First-principles data

At the PBEsol level, trigonal WSiGe (P3212, trigonal) (under uniaxial strain of -1.5% in the [0001] direction) shows a V/N of 14 A^3/atom.
According to SevenNet-0 (machine-learned potential), rhombohedral CuAlF4 (R-3m, rhombohedral) has a V/N of 11 A^3/atom.
According to EAM (force field), rhombohedral Al3Ni2 (R-3m, rhombohedral) (under biaxial strain of +1% in the (11-20) plane) has a V/N of 15 A^3/atom.
At the PBEsol level, monoclinic IrTe2 (C2/m, monoclinic) (under biaxial strain of +2% in the (001) plane) shows a V/N of 24 A^3/atom. Experimentally, unstrained IrTe2 (C2) has a volume of 23.77 Å³/atom (100 K, diffraction).